Simulation summary

OsOBrCl in Imm2 by DFT-HSE06 -> calculated smallest direct gap 1.87 eV
CaAsF5 in P2_1/c, #14 by DFT-HSE06 -> calculated smallest direct gap 6.68 eV, calculated energy gap including spin-orbit interaction 6.67 eV
MgSrBaAsP in Cmc2_1, #36 by r2SCAN+rVV10 -> calculated smallest direct gap 1.71 eV
Li2ScReN4 in I212121 by DFT-r2SCAN -> calculated smallest direct gap 2.62 eV, calculated energy gap including spin-orbit interaction 2.43 eV
lead gadolinium bismuth oxide (Pb4Gd3BiO14) in R-3m, #166 by DFT-HSE06 -> calculated smallest direct gap 2.56 eV, calculated energy gap including spin-orbit interaction 2.41 eV
HfRb2IBr5 in I4mm, #107 by DFT-HSE06 -> calculated smallest direct gap 3.70 eV, calculated energy gap including spin-orbit interaction 3.39 eV, calculated smallest direct gap including spin–orbit coupling (SOC) 3.39 eV
V2CaO2F8 in C2/m, #12 by DFT-HSE06 -> calculated smallest direct gap 5.33 eV, calculated energy gap including spin-orbit interaction 5.25 eV
MnSbO2At in P2_1/m, #11 by r2SCAN+rVV10 -> calculated smallest direct gap 1.88 eV, calculated energy gap including spin-orbit interaction 0.99 eV
NaOsBr5 in C2/c by DFT-HSE06 -> calculated smallest direct gap 1.26 eV
Cu3(PO4)F3 in R3 by r2SCAN+U -> calculated smallest direct gap 2.34 eV
rubidium silver plutonium sulfide (RbAgPuS3) in Cmcm, #63 by DFT-HSE06 -> calculated smallest direct gap 1.55 eV
ScBa2SbO6 in Fm-3m, #225 by DFT-HSE06 -> calculated smallest direct gap 5.40 eV, calculated energy gap including spin-orbit interaction 5.35 eV, calculated smallest direct gap including spin–orbit coupling (SOC) 5.40 eV; vs expt.: band gap = 4.2 eV (powder, diffuse reflectance)
C6H13NO3 in P-1, #2 by DFT-HSE06 -> calculated smallest direct gap 6.52 eV, calculated energy gap including spin-orbit interaction 6.51 eV
strontium bismuth oxide (Sr3BiO6) in R-3, #148 by DFT-HSE06 -> calculated smallest direct gap 0.47 eV
SrTiP2O8 in C2/c, #15 by GW (G₀W₀@r2SCAN) -> calculated smallest direct gap 5.54 eV, quasiparticle renormalization factor Z at the VBM 0.76, renormalisation factor Z at the conduction-band minimum 0.73, calculated energy gap including spin-orbit interaction 5.54 eV, calculated smallest direct gap including spin–orbit coupling (SOC) 5.54 eV; vs expt.: SrTiP2O8 (phase not stated): optical gap = 3.6 eV (UV absorption edge, UV-Vis absorption)
Sr4MoO6 in C2/c by DFT-HSE06 -> calculated smallest direct gap 1.83 eV